crystal & symmetry & functional & result & expt. \\
\hline
VCr5 & Cmmm & WC & calculated E_g 0.00 eV & - \\
SO₂ & Aea2, no. 41 & DFT (LDA) & volume 13.9 Å³ per atom & volume 18.45 Å³/atom (143 K, diffraction) \\
6H-BaRuO₃ & - & BEEF-vdW & DOS within ~0.4 eV of E_F 0.683 states/eV per atom & - \\
C₃₄H₂₀F₄O₂ & P1̄, no. 2 & PET-MAD-S 1.6+D3(BJ) (machine-learned potential) & volume 10.0 Å³ per atom & volume 10.09 Å³/atom (93 K, diffraction) \\